Computed values

DFT-PBE run on ordered PtGe0.5Si0.5 [Pmn21] finished: atomic volume = 16.1 Å3/atom
DFT-PBEsol run on zircon-type HfSiO4 (remark: doubtful) finished: atomic volume = 10.7 Å3/atom [measured: volume 10.73 Å³/atom (diffraction)]
DFT-PBEsol run on ordered CdTe0.75S0.25 [P-43m] finished: atomic volume = 31.7 Å3/atom
PET-MAD-S 1.6 (machine-learned potential) run on ordered GaP0.6As0.4 [R3m] finished: atomic volume = 21.2 Å3/atom
DFT (LDA) run on Ti2O3 [R-3c] finished: atomic volume = 9.9 Å3/atom [measured: volume 10.53 Å³/atom (diffraction)]
PBE+D3(BJ) run on InGa5Se4S2 [Cm] finished: atomic volume = 24.4 Å3/atom
SevenNet-0 (machine-learned potential) run on Heusler FeCo2Ge [Fm-3m] finished: atomic volume = 11.8 Å3/atom
PET-OMAD-S (machine-learned potential) run on zabuyelite (Li2CO3) finished: atomic volume = 9.7 Å3/atom [measured: volume 9.74 Å³/atom (diffraction)]
DFT-PBE run on BaZrAl4Si2Ge2 [P2/m] finished: atomic volume = 21.5 Å3/atom
PET-OMat-S (machine-learned potential) run on SnSiGe2 [P3m1] finished: atomic volume = 25.8 Å3/atom
MACE-MPA-0 (machine-learned potential) run on AuAlSn2 [P-3m1] finished: atomic volume = 23.9 Å3/atom
SCC-DFTB (tight binding) run on Ag [Fm-3m] finished: atomic volume = 19.3 Å3/atom [measured: volume 16.87 Å³/atom (diffraction)]
DFT-PBEsol run on Cu2InAlO4 [P-3m1] finished: atomic volume = 11.8 Å3/atom
DFT-r2SCAN run on Ca3NAs [Pm-3m] finished: atomic volume = 21.5 Å3/atom [measured: Ca3NAs (Pnma): volume 21.54 Å³/atom (diffraction)]
DFT-PBEsol run on 2H-AlP finished: atomic volume = 20.5 Å3/atom
MACE-MPA-0 (machine-learned potential) run on ordered AuAl0.5Ga1.5 [Pn-3m] finished: atomic volume = 19.5 Å3/atom